1. Pb2FeH6 (space group Fm-3m, No. 225): PET-OMat-S (machine-learned potential) bulk modulus 52 GPa
2. Na2SeCl2Br4 (space group I4/m, No. 87): HSE06 hybrid DFT density 3.272 g/cm³, mean distance to the nearest neighbour 2.617 Å, lattice constant a 7.363 Å, lattice constant c 9.651 Å, mean distance from the Na site to its 12 nearest neighbours 3.616 Å
3. Hf3NiO (space group Cmcm, No. 63): PBEsol+DMFT largest lasting moment of a d shell in the paramagnet 0.042 μB, largest instantaneous moment of a d shell 1.064 μB, mass enhancement of the quasiparticles 1.051
4. C5H13O3P (space group P21/c), at 1 GPa: r2SCAN+D3(BJ) longest distance from H to its first shell of neighbours 1.093 Å, change in volume -6.136 %
5. Ti4Mn3Pd (space group P4/mmm, No. 123), -0.8% uniaxial strain along [110]: r2SCAN meta-GGA (remark: doubtful) density of states within about 0.2 eV of the Fermi level 0.699 states/eV per atom, spin polarisation near the Fermi level -52.92 %, largest spin moment on one atom 2.366 μB, energy relative to the unstrained cell 0.532 meV/atom, uniaxial stress, positive in tension -1.502 GPa
6. Ti2Se3 (space group R-3m), +1% uniaxial strain along [11-20]: r2SCAN+rVV10 lattice constant c 26.98 Å, density 5.361 g/cm³, mean distance to the nearest neighbour 2.558 Å, shortest distance from Ti to its first shell of neighbours 2.548 Å, longest distance from Ti to its first shell of neighbours 2.603 Å, mean transverse strain -0.274 %
7. HfPdSi (space group Pnma, No. 62), -3% biaxial strain in the (001) plane: DFT (PBEsol) energy relative to the unstrained cell 31.95 meV/atom, mean in-plane stress, positive in tension -11.14 GPa
8. TiMnFePt (space group Pmmm, No. 47), +2.4% uniaxial strain along [001]: r2SCAN meta-GGA (remark: doubtful) density of states within about 0.2 eV of the Fermi level 0.532 states/eV per atom, mean Fermi velocity 3.033 10⁵ m/s, spin polarisation near the Fermi level -68.63 %, largest spin moment on one atom 3.666 μB, energy relative to the unstrained cell 2.438 meV/atom, uniaxial stress, positive in tension 2.630 GPa
9. Hf3PtSe8 (space group P1), -3% biaxial strain in the (001) plane, other dimensions held: HSE06+D3 mean distance to the nearest neighbour 2.564 Å, shortest distance from Se to its first shell of neighbours 2.506 Å, longest distance from Se to its first shell of neighbours 2.709 Å
10. W2Re3S6Se4 (space group Cm), at 4 GPa: LAK density of states within about 0.4 eV of the Fermi level 0.277 states/eV per atom
11. TaNO (space group C2/m, No. 12): CHGNet 0.3.0 (machine-learned potential) volume 13.7 Å³/atom [expt.: volume 13.51 Å³/atom (diffraction)]
12. MoAs2 (space group C2/m): r2SCAN meta-GGA lattice constant a 9.073 Å, lattice constant b 3.327 Å, lattice constant c 7.744 Å, density 8.014 g/cm³, mean distance to the nearest neighbour 2.545 Å, β of the conventional cell 119.4 ° [expt.: a = 9.062, b = 3.296, c = 7.715 Å (monoclinic OsGe2-type, C12/m1 setting, powder XRD, on the paper's own axes)]
13. InGaAl8As4Sb6 (space group Pm, No. 6): TPSS (remark: doubtful: it includes the strain energy of another functional's geometry) formation energy -0.21 eV/atom
14. Ag2I4BrCl (space group Pm, No. 6): HSE06 hybrid DFT computed smallest direct gap 2.599 eV
15. Mg3Zn3Se5Te (space group P3m1, No. 156): BLYP (remark: doubtful: it includes the strain energy of another functional's geometry) formation energy -1.03 eV/atom
16. Bi2SbTe3 (space group P-3m1, No. 164), -3% uniaxial strain along [0001]: PET-OMat-S+D3(BJ) (machine-learned potential) volume 32.7 Å³/atom